Calculated properties

GeO12Te4Ti (P-1, triclinic); GGA-PBEsol; density: 4.934 g/cm³; mean distance to the nearest neighbour: 1.898 Å; lattice constant a: 5.305 Å; lattice constant b: 6.947 Å; lattice constant c: 7.518 Å; mean distance from Ge to its 6 nearest neighbours: 1.902 Å
SrPbZrNbO6 (P2/m); GGA-PBEsol; density: 7.142 g/cm³; mean distance to the nearest neighbour: 2.148 Å; lattice constant a: 5.668 Å; lattice constant b: 4.122 Å; lattice constant c: 5.721 Å; β of the conventional cell: 90.43 °
Ga2In2PSb3 (R3m, rhombohedral); GGA-PBE; density: 5.178 g/cm³; mean distance to the nearest neighbour: 2.627 Å; lattice constant a: 4.432 Å; lattice constant c: 43.28 Å; mean distance from P to its 4 nearest neighbours: 2.596 Å; mean distance from Sb to its 4 nearest neighbours: 2.753 Å
tetragonal LaVO4 (I41/amd); GGA-PBEsol; density: 4.705 g/cm³; mean distance to the nearest neighbour: 1.837 Å; lattice constant a: 7.429 Å; lattice constant c: 6.493 Å; mean distance from La to its 8 nearest neighbours: 2.489 Å; vs experimental value: a = 7.457, c = 6.548 Å (powder)
Ge2OS5Sn (P1, triclinic); r2SCAN meta-GGA; density: 3.455 g/cm³; mean distance to the nearest neighbour: 2.095 Å; lattice constant a: 5.624 Å; lattice constant b: 6.106 Å; lattice constant c: 6.925 Å; mean distance from O to its 2 nearest neighbours: 1.784 Å
FeCo8Se4S4 (I4/mmm); GGA-PBEsol; density: 6.665 g/cm³; mean distance to the nearest neighbour: 2.204 Å; lattice constant a: 6.900 Å; lattice constant c: 10.17 Å; mean distance from S to its 4 nearest neighbours: 2.182 Å; mean distance from Se to its 4 nearest neighbours: 2.244 Å
In3GaO6 (R3); GGA-PBE; density: 6.827 g/cm³; mean distance to the nearest neighbour: 2.077 Å; lattice constant a: 5.455 Å; lattice constant c: 14.45 Å; mean distance from In to its 6 nearest neighbours: 2.219 Å; mean distance from Ga to its 6 nearest neighbours: 2.057 Å
AlInMg5 (C2/m, monoclinic); GGA-PBE; density: 2.785 g/cm³; mean distance to the nearest neighbour: 2.917 Å; lattice constant a: 15.60 Å; lattice constant b: 6.143 Å; lattice constant c: 7.353 Å; β of the conventional cell: 117.0 °
Ga3NAs2 (Cm); GGA-PBE; density: 5.395 g/cm³; mean distance to the nearest neighbour: 2.188 Å; lattice constant a: 14.10 Å; lattice constant b: 3.781 Å; lattice constant c: 8.969 Å; β of the conventional cell: 106.2 °
AsIn8P3Sb4 (P3m1, trigonal); GGA-PBE; density: 5.147 g/cm³; mean distance to the nearest neighbour: 2.673 Å; lattice constant a: 8.924 Å; lattice constant c: 7.361 Å; mean distance from P to its 4 nearest neighbours: 2.652 Å; mean distance from As to its 4 nearest neighbours: 2.727 Å
Al8CoCu4NiPt2 (Fmm2, orthorhombic); GGA-PBE; density: 7.585 g/cm³; mean distance to the nearest neighbour: 2.552 Å; lattice constant a: 6.426 Å; lattice constant b: 8.171 Å; lattice constant c: 16.31 Å; mean distance from Ni to its 14 nearest neighbours: 2.752 Å
GeLi4MgO8SiZn (Pm, monoclinic); GGA-PBEsol; density: 3.439 g/cm³; mean distance to the nearest neighbour: 1.796 Å; lattice constant a: 4.968 Å; lattice constant b: 6.182 Å; lattice constant c: 5.441 Å; β of the conventional cell: 90.11 °
Al2As4GaP2Sb3 (Cm, monoclinic); GGA-PBEsol; density: 4.991 g/cm³; mean distance to the nearest neighbour: 2.484 Å; lattice constant a: 15.28 Å; lattice constant b: 4.000 Å; lattice constant c: 9.720 Å; β of the conventional cell: 107.7 °
PbSe2Sn (P4/mmm, tetragonal); GGA-PBEsol; density: 7.317 g/cm³; mean distance to the nearest neighbour: 3.016 Å; mean distance from Sn to its 6 nearest neighbours: 3.017 Å; mean distance from Pb to its 6 nearest neighbours: 3.017 Å
In2O8TaV (Amm2, orthorhombic); GGA-PBE; density: 5.507 g/cm³; mean distance to the nearest neighbour: 1.845 Å; lattice constant a: 6.765 Å; lattice constant b: 5.954 Å; lattice constant c: 8.826 Å; mean distance from V to its 4 nearest neighbours: 1.742 Å
ClFHIn (Pmmm, orthorhombic); GGA-PBE; density: 3.465 g/cm³; mean distance to the nearest neighbour: 2.107 Å; mean distance from F to its 2 nearest neighbours: 2.135 Å; mean distance from Cl to its 2 nearest neighbours: 2.557 Å